First-principles data

crystal	space group	case	lab value	theory	remark	result
LaSc$_{18}$Hf$_5$N$_{24}$	P$\bar{3}$m1	-	-	r²SCAN	-	shear modulus 168 GPa; Young's modulus 403 GPa
Rb$_2$PdTe$_2$	Immm	interstitial H atom	-	the study of a defect (r²SCAN+rVV10, against HSE06's band edges)	-	defect's formation energy in mid-gap, under the growth that favours it 1.74 eV
A15 Ti$_3$Ir	-	-	-	r²SCAN	-	density 8.90 g/cm³; energy above competing phases -29 meV/atom; cohesive energy 5.91 eV/atom; states at Fermi level 0.94 per eV per atom
ThMn$_7$Pt$_{24}$	Amm2	-	-	r²SCAN	the magnetic order is undecided	largest atomic moment 4.16 μB; magnetisation 0.55 T; size of the spin polarisation at Fermi level 1 %; lead of parallel spins over the best other order -3 meV per magnetic atom
Ti$_{12}$Mo$_4$N$_{15}$	I4/mmm	-	-	r²SCAN	-	energy of formation -1.6 eV per atom
monoclinic WO2	P21/c	(10-1) surface	-	r²SCAN+U	-	surface energy 1.9 J/m²
Cs$_2$KYH$_4$F$_2$	I4/mmm	-	-	r²SCAN	-	volume 22 Å³ per atom
WAl$_4$	Cm	(0 1 0) surface	-	r²SCAN	-	surface energy 1.6 J/m²
V$_3$GaC	Cmcm	-	-	r²SCAN	-	bulk modulus 195 GPa
Ca$_4$Sn$_3$Te$_7$	R$\bar{3}$m	-	-	HSE06 with spin-orbit coupling	-	computed band gap 0.7 eV
HgZnBeTe$_3$	Imm2	-	-	the study of doping limits (r²SCAN+rVV10, against HSE06's band edges)	-	p-type doping limit above the valence-band top -0.70 eV; n-type doping limit below the conduction-band bottom 0.80 eV
VO2	P63/mmc	-	VO2 (phase not stated): band gap 0.6 eV (approximate value)	r²SCAN+rVV10	-	computed band gap 0.0 eV
inverse spinel Cd$_2$SnO$_4$	Imma	-	-	r²SCAN	-	net moment 0.0 μB per atom
BaCaSiO$_4$	P3	-	-	an estimate of Ce³⁺'s light (r²SCAN+U ΔSCF and a learned potential's force constants)	in a strongly distorted host	estimated Stokes shift of Ce³⁺ 0.30 eV; estimated width of each of Ce³⁺'s two emission bands at 300 K 222 meV
MoO$_3$	R$\bar{3}$	-	MoO3 (Pnma): volume 12.69 Å³/atom (diffraction)	r²SCAN+U	-	volume 14 Å³ per atom
Cu$_3$P	I$\bar{4}$3d	(1 0 0) surface	Cu3P (P63cm): work function 5.2 eV (photoelectron yield spectroscopy)	r²SCAN	-	work function 5.0 eV
Ba$_{24}$HgZr$_5$O$_{36}$	P$\bar{1}$	-	-	r²SCAN0	-	energy above competing phases 76 meV/atom
ordered Ga$_{0.75}$Al$_{1.25}$O$_3$	R3c	-	-	r²SCAN	-	energy of formation -2.8 eV per atom
Ba2Sr2GeTe2	Fdd2	-	-	HSE	-	computed band gap 1.3 eV
Pb$_4$Ir$_3$WO$_{14}$	R$\bar{3}$m	-	-	r²SCAN	-	largest atomic moment 0.18 μB; magnetisation 0.06 T; size of the spin polarisation at Fermi level 8 %; lead of parallel spins over the best other order 5 meV per magnetic atom
Na$_{18}$LiMg$_{17}$RhBi$_{17}$	Pm	-	-	r²SCAN+rVV10	-	shear modulus 14 GPa; Young's modulus 36 GPa
rynersonite (CaTa$_2$O$_6$)	-	-	CaTa2O6 (phase not stated): band gap 4.0 eV	TASK	-	computed band gap 4.7 eV
ScSbO$_3$	Pnma	-	-	HSE06+D3	-	computed least direct gap 3.33 eV; computed band gap with spin-orbit coupling 2.89 eV; density 5.46 g/cm³; energy above competing phases 132 meV/atom
TaVO$_5$	P4/n	(0 0 1) surface	-	PET-MAD, on structures that it relaxed and DFT didn't	on (001), O next to V, H to O	energy of H2O's fragments side by side by a learned potential, which relaxed the structures 0.52 eV